Calculated properties

strontium orthostannate (P4_2/ncm, tetragonal) by r2SCAN0 => computed largest gap near E_F 5.840 eV, computed HOMO-LUMO energy gap ΔE_HL 5.840 eV [observed: Sr2SnO4 (Cmce): optical gap 4.6 eV (roughly, at an unstated temperature, by optical absorption)]
Zn4Ag3PdSr2 (P-4m2, tetragonal), Hg incorporated on the Zn sublattice (Hg_Zn) (site 1 of 3), Hg doping level: 12.5% by r²SCAN => unit-cell edge length a 4.497 angstrom, unit cell dimension c 10.67 angstrom, relative change in mean atomic volume 1.789 %
Pd6SnTe2 (P-62m) by PBEsol => bulk elastic modulus 144 GPa
TcF2Cl2 (Cmmm, orthorhombic), neutral Tc-on-Cl antisite defect (Tc_Cl), 30-atom supercell, referenced to the pure elements by rVV10 => formation energy 2.84 eV
Ir3TiLa2Si4 (P-4m2, tetragonal), neutral Si monovacancy (V_Si) (site 3 of 3), 30-atom supercell, referenced to the pure elements by HSE06 (remark: doubtful: it includes the strain energy of another functional's geometry) => formation energy 2.84 eV
InAu2Ni, slab cut parallel to the (100) plane, ~8 Å slab cut parallel to {110} of the tetragonal parent structure, with Al occupying the outermost In sites by HSEsol (remark: doubtful) => electronic density of states near the Fermi level (within about 0.2 eV) 0.260 states/eV per atom
Au5Hf (C2/m, monoclinic) by PET-OMAD-S (machine-learned potential) => average volume per atom 17.5 Å^3/atom
Bi2S2Te (R3m, rhombohedral), nanosheet, 1 ML by evGW0@PBEsol => computed minimum direct band gap 1.905 eV
zinc gallate spinel, Bi incorporated on the Zn sublattice (Bi_Zn), on 1 of 4 sublattice sites by vdW-DF3-opt1 => substitution energy 3.75 eV
InNbTi2 (Fm-3m, cubic), Zn incorporated on the In sublattice (Zn_In), on 1 of 8 sublattice sites by PET-OMat-S (machine-learned potential) => substitution energy 0.26 eV
BiAs3 (R-3m), neutral Bi vacancy, 32-atom cell by r²SCAN (remark: doubtful: it relaxed to a cell whose proportions differ from the given one's by over 8%) => electronic density of states near the Fermi level (within about 0.4 eV) 0.255 states/eV per atom
ZrCoPt2, (100) film, about 8 Å thick ({110} on the underlying tetragonal axes) by HSE06 => computed band gap E_g 0.00 eV
ordered Mg0.25Zn0.75S (P3m1, trigonal), neutral Zn monovacancy (V_Zn) (site 5 of 6), 48-atom supercell, referenced to the pure elements by PET-OMat-S (machine-learned potential) => formation energy 3.90 eV
pyrite-type PdN2 (Pa-3), Ta substituting for Pd, 1 in 16 by HSE06 => computed HOMO-LUMO energy gap ΔE_HL 0.000 eV
RuIr2Co2, (0001) film, about 10 Å thick (on the ordered crystal's own axes), with Rh for the outermost Ir by PBEsol+DMFT => computed band gap E_g 0.00 eV
Ni3PdPtFe5 (P4mm, tetragonal) by HSE06 => magnetization M 1.88 μB/atom